Calculated properties

LDA predicts that rubidium magnesium hydride (RbMgH3) in Pm-3m has a calculated widest band gap in the vicinity of the Fermi level of 1.944 eV and a calculated electronic gap between occupied and empty levels of 1.944 eV.

r²SCAN gives the (110) surface of orthorhombic tridymite (SiO2) in C2221 (13.2 Å film) an E_vac − E_CBM of 4.67 eV. In experiments on SiO2 (amorphous), the electron affinity is 0.9 eV (298 K).

rev-vdW-DF2 predicts that a 2D form of Fe2PCl in P4mm (2 layers) has a cleavage energy of 0.44 J/m2.

CHGNet 0.3.0 (machine-learned potential) gives a (1 1 0)-oriented K2TlIn surface in F-43m (8.7 Å film) a surface energy of 0.10 J/m2.

GGA-PBEsol gives hexagonal diamond (carbon) a unit cell dimension a of 2.501 Å, a cell parameter along the c axis of 4.164 Å, a calculated density of 3.537 g/cm3, a mean NN distance of 1.536 Å and a smallest separation between two non-hydrogen atoms of 1.536 Å. In the lab, it shows a = 2.49, c = 4.144 Å (diffraction). In the lab, C (phase not stated) shows a density of 3.5 g/cm³ (293 K, higher of two allotrope values).

GGA-PBEsol predicts that a (0 1 0)-oriented In2GaSb2Bi surface in Imm2 (9.2 Å film) has a calculated energy band gap of 0.27 eV.

GGA-PBEsol predicts that a (11-20)-oriented CoNiSi4 surface in R-3m (7.5 Å film) has a WF of 5.03 eV.

LDA predicts that a 2D form of MoSeTe in Cm (2 layers) (remark: doubtful) has an ionization energy of 4.37 eV.

GGA-PBEsol gives a neutral Al vacancy (next to 9 Al and 3 Cu) in TaCuAl10 in P-1 (36-atom cell) an average DOS within approximately ±0.4 eV of the Fermi level of 0.396 states/eV per atom.

r²SCAN predicts that P substituting for Se in Sb4SeS5 in P21/m (1 in 4) (remark: doubtful: it includes the strain energy of another functional's geometry) has a substitution energy of 1.75 eV.

GGA-PBEsol predicts that bcc molybdenum has an average DOS within approximately ±0.2 eV of the Fermi level of 0.620 states/eV per atom and a mean magnitude of the group velocity on the Fermi surface of 7.913 10⁵ m/s.

r²SCAN predicts that Ge substituting for Si (next to 2 Pd, 5 Si, 2 Ti and 3 Zr) in Zr2TiPdSi4 in Pm (6.25% Ge) has an average DOS within approximately ±0.4 eV of the Fermi level of 0.412 states/eV per atom.

PET-OMat-S (machine-learned potential) gives L10 AgAu in P4/mmm a ΔH_f of -0.07 eV atom⁻¹. As measured, Ag0.5Au0.5 (alloy, Fm-3m) has a formation enthalpy of -0.95 kcal/mol (solid solution).

r²SCAN gives CdPdO2 in Pmna a calculated energy band gap of 1.11 eV.

GGA-PBEsol predicts that V_{Si}^{0} (next to 1 Co, 3 Ni and 1 Si) in HfCoNiSi2 in C2/m (30-atom cell) has an average displacement of first-nearest-neighbor atoms away from the defect site of -0.161 Å and a maximum change in position of a host atom of 0.319 Å.

GGA-PBEsol gives WTeO6 in P21 a calculated density of 6.417 g/cm3, a mean NN distance of 1.866 Å, a unit cell dimension a of 3.845 Å, a lattice constant b of 7.402 Å, a conventional unit cell angle β of 90.00 ° and an average bond length from Te to its 6 closest atoms of 1.927 Å.

r²SCAN gives Ni_{Ir} in RuIrSi2 in P4/mmm (1 in 8) an average DOS within approximately ±0.4 eV of the Fermi level of 0.535 states/eV per atom.

GGA-PBEsol predicts that Mg_{Al} (next to 3 As and 1 P) in Ga3Al3P2As4 in P3m1 (8.33% Mg) (remark: doubtful: the moment doesn't fit the electron count, so bands are partly filled on this k-mesh) has a M_tot per cell of 0.540 μ_B and a largest on-site spin moment of 0.054 μ_B.

LDA predicts that the (110) surface of cubic BAs in F-43m (8.5 Å film) has an ionization energy of 5.33 eV.

GGA-PBEsol gives V_{Nb}^{0} in TiNb2Al9 in C2/m (36-atom cell) an average DOS within approximately ±0.4 eV of the Fermi level of 0.302 states/eV per atom.

GGA-PBE predicts that B substituting for Ge in diamond-cubic Ge in Fd-3m (1 in 54) has a substitution energy of 1.04 eV.

GGA-PBEsol gives B2Te5 in I4/m a calculated energy band gap of 0.77 eV.

r2SCAN+rVV10 gives As substituting for S (site 7 of 7) in Sn4S7Se in Pm (1 in 14) a largest on-site spin moment of 0.254 μ_B.

GGA-PBEsol predicts that ordered Sc0.5Ga0.5N in Pmc21 has a mean atomic volume of 12.6 Å3/atom.

LDA gives a (0 0 1)-oriented B20 nickel monosilicide surface (8.9 Å film) an average DOS within approximately ±0.2 eV of the Fermi level of 0.320 states/eV per atom.

GGA-PBE gives In_{Ge} in ordered Ge0.25Si0.75 in R-3 (1 in 8) an average DOS within approximately ±0.4 eV of the Fermi level of 0.160 states/eV per atom.

AM05 predicts that K_{Ba} (9-fold site) in Ba4Ti2PtO10 in Cmce (1 in 8) (remark: doubtful: the moment doesn't fit the electron count, so bands are partly filled on this k-mesh) has a M_tot per cell of 0.642 μ_B and a largest on-site spin moment of 0.212 μ_B.

HSE06+D3(BJ) predicts that the (1 1 0) surface of sphalerite (zinc sulphide) (9.5 Å film) has an ionization energy of 6.74 eV. When the (110) surface of ZnS (F-43m) is measured, the ionisation energy is 7.5 eV ((110) face, photoemission).

PBE+D3 predicts that the (010) surface of GeSiO4 in Pmn21 (17.3 Å film) has a calculated energy band gap of 3.04 eV.

PBE+D3 gives a 2D form of ordered GaTe0.5Se0.5 in R3m (4 layers) (remark: doubtful) an E_vac − E_CBM of 5.06 eV.

HSE06 predicts that a 2D form of lead monoxide (PbO) has an ionization energy of 5.15 eV.

PET-OMat-S (machine-learned potential) gives a (1 1 0)-oriented LaMgSi surface in I41md (4.6 Å film) a surface energy of 0.87 J/m2.